Simulation summary

monoclinic BeHgZn3S3Te2 [Cm] | HSE06 hybrid DFT | crystallographic density D_x 5.461 g/cm³ | mean NN distance 2.376 Å | a-axis length 13.44 Å | unit cell dimension b 3.992 Å | cell length c 9.908 Å | β (conventional cell) 120.0 deg
monoclinic ordered Cs1.25K0.75S0.5Se0.5 [Cm], uniaxially strained by -2.4% along [100] | DFT (PBEsol) | E(ε) − E(0) 1.018 meV per atom | uniaxial stress σ (positive in tension) -0.327 GPa
SO2 [P212121], +4.5% shear strain between [001] and [010] | PET-MAD-S 1.6+D3(BJ) (machine-learned potential) (remark: without LO-TO splitting) | highest phonon wavenumber at q = 0 (without LO–TO splitting) 1322 1/cm; vs measured: unstrained SO2 (Aea2): highest zone-centre phonon = 1322 cm⁻¹ (infrared absorption)
K2MgCdP2 [P-4m2] | WC | effective mass of electrons 0.15 m_e
monoclinic HfZrCo2Cd [C2] | HISS+SOC | density of states within about 0.4 eV of the Fermi energy 0.423 states/eV per atom
trigonal FePd2Al3 [P-3m1] | HISS (remark: not the ground state; doubtful) | highest Γ-point phonon frequency of the simulation cell 304.7 1/cm | FeAl–PdAl mixing energy (Pm-3m endmembers as reference) -53.42 meV per atom
Ba3InO [Pm-3m], +1% biaxial strain in the (001) plane | TM | theoretical energy gap 0.00 eV
Sc2CuGa [P4/mmm] | HSE06 hybrid DFT | density of states within about 0.2 eV of the Fermi energy 0.573 states/eV per atom